{"compound": "Ru2Co3Ni", "space_group": "Pm", "system": "V(Ru) (q = 0) defect (site 2 of 4), 36-atom supercell", "method": "DFT (r2SCAN)", "electronic density of states near the Fermi level (within about 0.4 eV) [states/eV per atom]": 1.026, "near-EF spin polarization [%]": -28.70, "total magnetic moment per cell [μ_B]": 41.7, "highest spin magnetic moment among all atomic sites [μ_B]": 2.006}
{"compound": "Zr3NiSi3", "space_group": "C2/m", "system": "Ge substituting for Si (next to 1 Ni, 1 Si and 7 Zr), 16.7% Ge", "method": "DFT (r2SCAN)", "unit-cell parameter a [Å]": 9.886, "unit-cell edge length b [Å]": 3.860, "unit cell dimension c [Å]": 13.00, "average distance from the dopant site to its 9 nearest neighbors [Å]": 2.733, "change in average atomic volume [%]": 0.859}
{"compound": "Pt3PdNi4", "space_group": "P4mm", "system": "(110) surface, 5.7 Å film", "method": "DFT (r2SCAN)", "remark": "doubtful", "electronic density of states near the Fermi level (within about 0.2 eV) [states/eV per atom]": 0.917}
{"compound": "LaPd4Sn6", "system": "film with its surfaces parallel to the (001) planes, ca. 10 Å thick, in the ordered crystal's own setting, outermost Sn sites occupied by Pb", "method": "optB88-vdW", "vacuum work function [eV]": 4.00}
{"compound": "WMoS3Se", "space_group": "Pmc2_1", "system": "free-standing 2D crystal, thickness 1 layer", "method": "rVV10", "ΔHf [eV atom⁻¹]": -0.74}
{"compound": "Ta3NbV2C6", "space_group": "P3m1", "system": "Mn(V) defect (site 2 of 2), 1 in every 8 substituted", "method": "r2SCAN+rVV10", "remark": "doubtful: the cells may differ in a second way, such as a distortion that only some of them made, so their differences needn't come from the stated change", "electronic density of states near the Fermi level (within about 0.4 eV) [states/eV per atom]": 0.375}
{"compound": "BiSbSe4", "space_group": "P-1", "method": "PET-MAD-S 1.6+D3(BJ) (machine-learned potential)", "G_VRH [GPa]": 9.75, "modulus of elasticity (Hill average) [GPa]": 25.70, "largest normal-mode wavenumber at the simulation cell's Brillouin-zone center [cm⁻¹]": 255.0, "mixing energy relative to SbSe2 and BiSe2 in the C2/m structure [meV atom⁻¹]": 0.685, "νH": 0.318}
{"compound": "sellaite (magnesium difluoride)", "method": "hybrid DFT (HSE06)", "V/N [Å³/atom]": 11.0, "experiment": "volume 10.88 Å³/atom (diffraction)"}